Simulation summary

r2SCAN gives LiAgGa$_{2}$Te$_{4}$ (space group I$\bar{4}$) (+3.6% uniaxial strain along [110], other dimensions held) (remark: without LO-TO splitting) an ω$_{max}$(Γ) of 291 cm⁻¹.
Experiment gives unstrained HgCdC4N4S4 (I-4) a highest zone-centre phonon of 2120 cm⁻¹ (FTIR absorption). r2SCAN gives HgCdC$_{4}$N$_{4}$S$_{4}$ (space group I$\bar{4}$) (-3% uniaxial strain along [100]) (remark: without LO-TO splitting) an ω$_{max}$(Γ) of 2205 cm⁻¹.